DFT results

1. rhombohedral BeK4P2 [R-3m, No. 166]: GGA-PBE frequency of the lowest Γ-point optical mode (negative values denote imaginary frequencies) 53.99 1/cm
2. trigonal Pb6C5Ge [P31m, No. 157]: r²SCAN formation energy per atom 1.24 eV/atom
3. Na3NbO8 [I-42m], -1% biaxial strain in the (001) plane: GGA-PBE unit-cell edge length a 6.153 Å, c-axis length 8.207 Å, volumetric mass density 3.099 g/cm^3, mean nearest-neighbour (NN) spacing 1.757 Å, minimum first-shell distance around Na 2.319 Å, longest Na bond length in the first coordination shell 2.382 Å
4. MnCrF5 [C2/c]: PBE+U highest spin moment of any atom 4.680 Bohr magnetons
5. Si3GeN4SeO [P1], -1.5% biaxial strain in the (100) plane: r²SCAN (remark: doubtful) directionally averaged hole effective mass (harmonic mean) 1.844 mₑ
6. cubic Na3AsS4 [P-43m, No. 215]: SevenNet-l3i5 (machine-learned potential) frequency of the lowest Γ-point optical mode (negative values denote imaginary frequencies) 41.58 1/cm
7. trigonal AlLaO3 [P3m1, No. 156]: DFT-LDA electron effective mass 0.39 mₑ
8. orthorhombic CuAgS [Cmcm, No. 63], +3% (001) biaxial strain, out-of-plane dimension fixed: WC calculated E_gap 0.26 eV; vs experimental value: unstrained CuAgS (room-temperature orthorhombic (beta), Cmc21): band gap 1.25 eV (powder, 300 K, diffuse reflectance)
9. monoclinic MnSSe [P2/m, No. 10]: LDA (VWN) magnetic moment 0.87 μ_B/atom
10. GeSb2STe3, two-dimensional structure: HSE (remark: doubtful) ionisation energy 5.22 eV
11. D023 TlPd3: DFT-LDA calculated E_gap 0.00 eV
12. In3GaP3As [R3m], -2% biaxial strain in the (0001) plane: GGA-PBEsol strain energy 8.898 meV atom⁻¹, mean in-plane stress σ_∥ (positive = tensile) -2.906 GPa
13. tetragonal BaFe2As2 [I4/mmm], +2% biaxial strain in the (001) plane: GGA-PBEsol unit-cell edge length a 3.987 Å, c-axis length 12.01 Å, volumetric mass density 6.938 g/cm^3, mean nearest-neighbour (NN) spacing 2.516 Å, minimum first-shell distance around As 2.302 Å, longest As bond length in the first coordination shell 2.302 Å; vs experimental value: unstrained BaFe2As2 (I4/mmm): a = 3.963, c = 13.022 Å (powder XRD)
14. GaBP2 [P3m1], +1% uniaxial strain along [0001]: GGA-PBE calculated smallest direct gap 1.005 eV
15. Sc4InN5 [C2/m]: GGA-PBE (remark: without LO-TO splitting) maximum zone-center phonon frequency (no LO-TO splitting) 581 1/cm
16. trigonal ordered AlP0.5As0.5 [P3m1, No. 156], +1% (0001) biaxial strain: GGA-PBE calculated E_gap 1.70 eV